DFT results

RbFe2O4 [C2/m]
functional: r²SCAN+U
magnetization M: 0.00 Bohr magnetons per atom

Be3P2 [P42/nmc]
functional: r2SCAN
magnetization M: 0.00 Bohr magnetons per atom

Sc2NaI6 [P3]
functional: r²SCAN+rVV10
magnetization M: 0.00 Bohr magnetons per atom

Ni4CaB4 [P42/nmc]
functional: PBE
crystallographic density D_x: 5.89 g cm⁻³
E_hull (compound itself excluded from the hull): 66 meV per atom
atomisation energy per atom: 5.41 eV atom⁻¹
N(E_F): 0.52 per eV per atom

LaBiMn2O6 [C2]
functional: r2SCAN
magnetization M: 0.80 Bohr magnetons per atom

HfSrO3 [R-3c]
functional: PBE
formation energy from the elements: -3.33 eV atom⁻¹
experiment: HfSrO3 (monoclinic): formation enthalpy -1827 kJ/mol, or -3.787 eV/atom

KAsF6 [F-43m]
functional: PBE0
computed smallest valence-to-conduction band separation at the same k-point: 9.24 eV
crystallographic density D_x: 2.55 g cm⁻³

(SCl3)(AsF6) [P63]
functional: r²SCAN+D4
mean atomic volume: 20.0 Å³/atom

Rh2As [Fm-3m], compare: elements
functional: PBEsol
V_PBEsol: 15.14 Å³/atom
formation energy calculated with the PBEsol functional: -0.464 eV atom⁻¹

S2F2 [C2]
functional: r²SCAN+D4
mean atomic volume: 20.7 Å³/atom

Ba2EuTaO6 [I4/m]
functional: r2SCAN
mean atomic volume: 15.5 Å³/atom

α-MnTe, transition: Néel
functional: r²SCAN+rVV10 fit to orders
θ_CW (fit to energies of magnetic configurations): -802 K
magnon bandwidth W from a fit to the energies of magnetic configurations: 63 meV
magnon velocity v_m by energy-mapping analysis: 31.0 km/s
experiment: Curie-Weiss temperature -690 K (hexagonal, polycrystal, magnetic susceptibility)

CuTi3 [Pm-3m]
functional: PBE
mean atomic volume: 15.7 Å³/atom
experiment: CuTi3 (P4/mmm): volume 15.53 Å³/atom (diffraction)

NH4GeCl3 [R3m]
functional: r²SCAN+D4
mean atomic volume: 17.2 Å³/atom

cubic Tl2SiF6 [Fm-3m]
functional: HSE06
computed smallest valence-to-conduction band separation at the same k-point: 6.25 eV
crystallographic density D_x: 5.66 g cm⁻³
E_hull (compound itself excluded from the hull): -58 meV per atom
experiment: density 5.72 g/cm³

BaRu2O6 [P-31m]
functional: HSE06
mean atomic volume: 14.8 Å³/atom

ordered WTe0.5Se0.5S [Pmn21]
functional: vdW-DF3-opt2
computed difference between the minimum direct gap and the fundamental band gap of the freestanding monolayer: 0.08 eV
isolated-layer ionization energy IE (work function if metallic): 5.53 eV
vacuum-level shift from one side of a freestanding layer to the other: 1.13 eV
computed E_g(monolayer) − E_g(bulk): 0.86 eV
net magnetic moment per unit area of a freestanding monolayer: 0 μB per nm²

CoK2CsF6 [P-1]
functional: r²SCAN+U
remark: the magnetic order is undecided
magnetization M: 0.00 Bohr magnetons per atom

HfCo8 [I4/mmm]
functional: r2SCAN
formation energy from the elements: -0.01 eV atom⁻¹

PdLi4 [I4/m]
functional: r2SCAN
computed band-gap energy: 0.00 eV

LiAg2F4 [I4/mcm]
functional: r2SCAN
formation energy from the elements: -1.75 eV atom⁻¹

Ni5Te3 [I4/mmm]
functional: r²SCAN+rVV10
formation energy from the elements: -0.10 eV atom⁻¹

Ni2CoAlS4 [Cm]
functional: r2SCAN
magnetization M: 0.00 Bohr magnetons per atom

PtGeAs [P213]
functional: r2SCAN
formation energy from the elements: -0.38 eV atom⁻¹